Simulation summary

hafnium zirconium nitride HfZrN [Cmmm, orthorhombic], +2% strain along [010], no Poisson relaxation
functional: optB86b-vdW
electronic DOS in a window of about ±0.2 eV centered on the Fermi energy: 0.476 states/eV per atom

2H-stannic sulfide, shear strain of +1.5% between the [11$\bar{2}$0] and [0001] directions
functional: LDA
remark: doubtful: it includes the strain energy of another functional's geometry
strain energy E$_{s}$: 0.119 meV atom⁻¹

manganese selenophosphate (MnPSe$_{3}$) [R$\bar{3}$, rhombohedral]
functional: rev-vdW-DF2
lattice constant a: 6.342 Å
unit cell dimension c: 19.72 Å
calculated density: 4.682 g/cm³
mean NN distance: 2.319 Å
distance from phosphorus to the closest atom in its first coordination shell: 2.227 Å
first-shell P bond distance (max.): 2.236 Å
experiment: a = 6.38 Å

gold (Au) [Fm$\bar{3}$m, cubic], at p = 2 GPa
functional: PBEsol
electronic DOS in a window of about ±0.2 eV centered on the Fermi energy: 0.281 states/eV per atom
average v$_{F}$: 13.44 10⁵ m/s
free-carrier plasma energy averaged over all directions: 8.994 eV
directionally averaged resistivity–mean free path product: 8.288 10⁻¹⁶ Ω m²
experiment: Au (Fm-3m) at ambient pressure: plasma energy 9.03 eV

HgZnTe2 [P3m1], +1% uniaxial strain along [0001]
functional: PBEsol
lowest zone-center optical phonon frequency (negative if imaginary): 23.17 1/cm

rock-salt TiN [Fm-3m], +1.5% biaxial strain in the (001) plane
functional: PBE
electronic DOS in a window of about ±0.2 eV centered on the Fermi energy: 0.444 states/eV per atom
average v$_{F}$: 6.757 10⁵ m/s
strain energy E$_{s}$: 7.801 meV atom⁻¹
average in-plane stress (tensile positive): 8.775 GPa

tetragonal BaTiO3 [P4mm]
functional: PBE0
calculated minimum direct band gap: 4.467 eV
experiment: smallest direct gap 3.13 eV (tetragonal, single crystal, 298 K, from k^2 extrapolation, optical absorption edge)

GeSi$_{3}$ [R3m, rhombohedral], (0001) in-plane biaxial strain of +2.4%, no out-of-plane cell relaxation
functional: PBEsol
mean NN distance: 2.396 Å
distance from silicon to the closest atom in its first coordination shell: 2.368 Å
first-shell Si bond distance (max.): 2.435 Å

Ga-Al compound GaAl$_{2}$ [P$\bar{3}$m1, trigonal], +3% [0001] uniaxial strain
functional: PBE
avg. transverse strain ε$_{T}$: -0.447 %

Ga$_{8}$P$_{3}$NAs$_{4}$ [R3m, rhombohedral]
functional: r2SCAN
atomic volume: 20.2 Å³ per atom

HfGeSi$_{2}$O$_{8}$ [Cmm2, orthorhombic]
functional: HSE06
calculated E$_{g}$: 4.58 eV

lead metastannate (PbSnO$_{3}$) [I4/m, tetragonal]
functional: PBEsol
relative total energy (Pm$\bar{3}$m phase taken as zero): 26.87 meV atom⁻¹